DFT results

Sr2ZnWO6 (P21/c), (010) surface, 5.7 Å film by DFT-PBEsol → CBM depth below vacuum 1.86 eV
Zn4Se3S (P-43m) by HSEsol (remark: doubtful: it includes the strain energy of another functional's geometry) → ΔH_mix relative to ZnS (F-43m) and ZnSe (F-43m) 7.469 meV atom⁻¹
body-centered tetragonal ZnO by DFT-r2SCAN → lattice parameter a 5.513 Å, length of lattice vector c 3.249 Å
CsRbLa2Si8 (C2) by DFT-PBE (remark: doubtful: it includes the strain energy of another functional's geometry) → ΔH_mix relative to CsLaSi4 (C2221) and RbLaSi4 (C2221) 2.230 meV atom⁻¹
WTaSe2Te2 (P3m1), chlorine on the selenium site (next to 3 W), 1 in 8 by DFT (LDA) → DOS within ~0.4 eV of EF 0.493 states/eV per atom
FeNi (R-3m) by DFT-PBE → magnetic moment per atom 1.61 μ_B/atom [observed: FeNi (alloy, Fm-3m): saturation moment per atom = 1.64 μB (magnetic induction)]
Mo2Cr (I4/mmm), (110) surface plane, 8.7 Å film by rVV10 (remark: doubtful) → WF 4.88 eV
FePS3, two-dimensional crystal by DFT-PBEsol → calculated band gap Eg 0.00 eV
GeSiO4 (P2/c), (001) surface plane, 9.3 Å film by DFT-r2SCAN → average distance from each atom to its closest neighbor 1.711 Å, z_max − z_min of the slab's atomic positions 8.846 Å, minimum interatomic distance 1.617 Å
Co3NiFe8 (Pm-3m), germanium on the iron site, 1 in 16 by DFT-r2SCAN (remark: doubtful: it includes the strain energy of another functional's geometry) → ΔE_sub -0.95 eV
spinel-type Fe2AlO4 by DFT-PBEsol → cell volume per atom 10.0 A^3/atom
IrNi2Cu (Pmmm), (110) surface plane, 8.5 Å film by WC → magnetic moment per atom 0.27 μ_B/atom